We ran rev-vdW-DF2 on ordered GaSe$_{0.5}$S$_{0.5}$ (space group R3m) (+2% (0001) biaxial strain, out-of-plane dimension fixed) and found that its calculated electronic band gap is 0.71 eV.

When ordered SnSi$_{1.5}$Ge$_{0.5}$C$_{2}$ (space group R3m) (pressure: 3 GPa) is calculated with HSE06, the calculated electronic band gap is 0.00 eV.

We ran GW (G0W0 from r2SCAN) on CdCu$_{2}$SiS$_{4}$ (space group Pmn2$_{1}$) (ε = +1.5% along [010], all other strain components zero) (remark: doubtful: the differences between the cells may be largely numerical noise or rounding) and found that its calculated electronic band gap is 1.86 eV. Measurements on unstrained CdCu2SiS4 (Pmn21) find a band gap of 2.52 eV (powder, UV/Vis/NIR diffuse reflectance).

When GaInS$_{2}$Se (space group Cmc2$_{1}$) (-0.75% uniaxial deformation along [010]) is calculated with evGW@r2SCAN, the calculated electronic band gap is 2.79 eV.

We ran r2SCAN+D3(BJ) on ordered ScBr$_{2}$I$_{0.5}$Cl$_{0.5}$ (space group Cm) and found that its calculated electronic band gap is 2.86 eV.

We ran HISS on ordered Na$_{0.5}$Li$_{1.5}$BeS$_{2}$ (space group Cm) and found that its calculated electronic band gap is 5.61 eV.

We ran HSE06 on Bi$_{2}$Fe$_{2}$O$_{7}$ (space group C2/m) and found that its calculated electronic band gap is 0.00 eV.

When NaCsS (space group R$\bar{3}$m) is calculated with GGA-PBEsol, the calculated electronic band gap is 2.10 eV.

We ran HSE06 on Ta2Fe3Ni (space group R-3m) and found that its calculated electronic band gap is 0.00 eV.

When Ge$_{3}$Si$_{11}$ (space group I$\bar{4}$m2) (lattice fixed to that of Sn$_{3}$Si$_{11}$) is calculated with evGW0@PBEsol, the calculated electronic band gap is 0.95 eV.

We ran GW (G0W0 from r2SCAN) on CdSn$_{5}$S$_{6}$ (space group C2/m) and found that its calculated electronic band gap is 0.43 eV.

We ran MS2 on RhTiSb (space group F$\bar{4}$3m) (lattice fixed to that of TiRhBi) and found that its calculated electronic band gap is 0.95 eV.

We ran rVV10 on PbSnCd$_{2}$Ge$_{2}$P$_{2}$As$_{2}$ (space group P1) (+1.6% (100) biaxial strain, out-of-plane dimension fixed) and found that its calculated electronic band gap is 0.00 eV.

We ran r²SCAN on GaAl$_{2}$Ag$_{3}$Sc$_{3}$Li$_{3}$ (space group Imm2) (remark: doubtful: the gap is so narrow that the bands may be crossed or inverted) and found that its calculated electronic band gap is 0.02 eV.

We ran HSE12s on AlCu$_{5}$ (space group P$\bar{6}$2m) and found that its calculated electronic band gap is 0.00 eV.

When ordered Al$_{0.5}$Ga$_{0.5}$Sb$_{0.75}$As$_{0.25}$ (space group P3m1) is calculated with GGA-PBEsol, the calculated electronic band gap is 0.00 eV.